[r2SCAN meta-GGA] ordered Zn0.5Hg0.5Se0.5Te0.5 [P3m1]: minimum optical phonon frequency ω_min at the Γ point (imaginary modes negative) = 20.67 1/cm
[DFT-LDA] distrontium germanide (Sr2Ge) [Fm-3m]: minimum optical phonon frequency ω_min at the Γ point (imaginary modes negative) = 121.1 1/cm
[MACE-MPA-0 (machine-learned potential)] HfCu4Ga [F-43m]: minimum optical phonon frequency ω_min at the Γ point (imaginary modes negative) = 70.89 1/cm
[DFT (PBEsol)] Zr4CoCu [Cmmm]: minimum optical phonon frequency ω_min at the Γ point (imaginary modes negative) = 72.99 1/cm
[PET-OMat-S (machine-learned potential)] ordered MgSe0.5Te0.5 [R-3m], +1% uniaxial strain along [1-100], other dimensions held: minimum optical phonon frequency ω_min at the Γ point (imaginary modes negative) = 66.18 1/cm
[PET-OMAD-S (machine-learned potential)] Hf2VMo2 [R-3m], +3.6% uniaxial strain along [11-20], other dimensions held: minimum optical phonon frequency ω_min at the Γ point (imaginary modes negative) = 118.7 1/cm
[r2SCAN meta-GGA] AgCuAl2Se4 [I-42m]: minimum optical phonon frequency ω_min at the Γ point (imaginary modes negative) = 55.36 1/cm, average κ_L at room temperature = 2.477 W/m·K, lattice contribution to the thermal conductivity normal to the c axis at room temperature = 2.832 W/m·K, phonon thermal conductivity along the c-axis at room temperature = 1.767 W/m·K, isotropic average of the lattice thermal conductivity tensor at room temperature in the absence of isotopic disorder = 2.498 W/m·K
[MACE-MPA-0+D3(BJ) (machine-learned potential)] HfS [I41md]: minimum optical phonon frequency ω_min at the Γ point (imaginary modes negative) = 96.74 1/cm
[DFT-LDA] hexagonal LiO [P63/mmc]: minimum optical phonon frequency ω_min at the Γ point (imaginary modes negative) = 136.6 1/cm, mean high-frequency relative permittivity = 3.186, zero-frequency electronic refractive index (directional average) = 1.785, birefringence Δn (n_e − n_o) = 0.354
[r2SCAN meta-GGA] ordered Mg0.5Cd0.5S0.5Se0.5 [R3m], -2.25% biaxial strain in the (0001) plane: minimum optical phonon frequency ω_min at the Γ point (imaginary modes negative) = 49.19 1/cm, average κ_L at room temperature = 9.164 W/m·K, lattice contribution to the thermal conductivity normal to the c axis at room temperature = 9.892 W/m·K, phonon thermal conductivity along the c-axis at room temperature = 7.709 W/m·K, isotropic average of the lattice thermal conductivity tensor at room temperature in the absence of isotopic disorder = 9.471 W/m·K
[HISS] WMoNiAl [F-43m]: minimum optical phonon frequency ω_min at the Γ point (imaginary modes negative) = 167.5 1/cm
[r2SCAN meta-GGA] NaAlSe2 [I-42d]: minimum optical phonon frequency ω_min at the Γ point (imaginary modes negative) = 62.40 1/cm, mean high-frequency relative permittivity = 4.303, zero-frequency electronic refractive index (directional average) = 2.074, birefringence Δn (n_e − n_o) = 0.003
[HSE06 hybrid DFT] LiPbSb [F-43m]: minimum optical phonon frequency ω_min at the Γ point (imaginary modes negative) = 102.8 1/cm
[PET-OMat-S (machine-learned potential)] ordered AlP0.6Sb0.4 [R3m], -4.5% biaxial strain in the (10-10) plane, other dimensions held: minimum optical phonon frequency ω_min at the Γ point (imaginary modes negative) = 21.62 1/cm
[DFT (PBEsol)] NbVO5 [Ama2], +3.6% biaxial strain in the (001) plane, other dimensions held: minimum optical phonon frequency ω_min at the Γ point (imaginary modes negative) = 95.61 1/cm, mean high-frequency relative permittivity = 3.627, zero-frequency electronic refractive index (directional average) = 1.905
[DFT (PBEsol)] TaCo2B2 [I4/mmm], -2.25% biaxial strain in the (110) plane: minimum optical phonon frequency ω_min at the Γ point (imaginary modes negative) = 164.3 1/cm
[DFT (PBEsol)] Sn4Si3C [P3m1]: minimum optical phonon frequency ω_min at the Γ point (imaginary modes negative) = 41.85 1/cm
[DFT (PBEsol)] CV2 [P-3m1], +1% uniaxial strain along [0001]: minimum optical phonon frequency ω_min at the Γ point (imaginary modes negative) = 225.8 1/cm
[DFT (PBEsol)] wurtzite boron arsenide, -0.5% biaxial strain in the (10-10) plane: minimum optical phonon frequency ω_min at the Γ point (imaginary modes negative) = 129.2 1/cm, average κ_L at room temperature = 928.3 W/m·K, lattice contribution to the thermal conductivity normal to the c axis at room temperature = 990.9 W/m·K, phonon thermal conductivity along the c-axis at room temperature = 803.0 W/m·K, isotropic average of the lattice thermal conductivity tensor at room temperature in the absence of isotopic disorder = 1052 W/m·K [lab value: unstrained BAs (F-43m): thermal conductivity = 1160 W/(m K) (295 K, time-domain thermoreflectance); unstrained BAs (zincblende, F-43m): thermal conductivity = 1300 W/(m K) (single crystal, 298 K), thermal conductivity = 1300 W/(m K) (single crystal, 298 K, nearly defect-free)]
[PET-OMAD-S (machine-learned potential)] SnGe3Si8 [P3m1]: minimum optical phonon frequency ω_min at the Γ point (imaginary modes negative) = 41.12 1/cm, average κ_L at room temperature = 27.62 W/m·K, lattice contribution to the thermal conductivity normal to the c axis at room temperature = 33.48 W/m·K, phonon thermal conductivity along the c-axis at room temperature = 15.89 W/m·K, isotropic average of the lattice thermal conductivity tensor at room temperature in the absence of isotopic disorder = 30.95 W/m·K
[DFT (PBEsol)] NaCuSe [Cmcm], at 2 GPa: minimum optical phonon frequency ω_min at the Γ point (imaginary modes negative) = 38.62 1/cm, mean high-frequency relative permittivity = 7.088, zero-frequency electronic refractive index (directional average) = 2.662
[DFT (PBEsol)] NaLi2BiBr6 [R3]: minimum optical phonon frequency ω_min at the Γ point (imaginary modes negative) = 50.44 1/cm, mean high-frequency relative permittivity = 4.120, zero-frequency electronic refractive index (directional average) = 2.030, birefringence Δn (n_e − n_o) = -0.042
[DFT (PBEsol)] Zn5Cu4 [I4/mmm], at 4 GPa: minimum optical phonon frequency ω_min at the Γ point (imaginary modes negative) = 108.5 1/cm
[r2SCAN+D3(BJ)] Li2H4O2BrI [Pmm2]: minimum optical phonon frequency ω_min at the Γ point (imaginary modes negative) = 46.72 1/cm, mean high-frequency relative permittivity = 3.026, zero-frequency electronic refractive index (directional average) = 1.740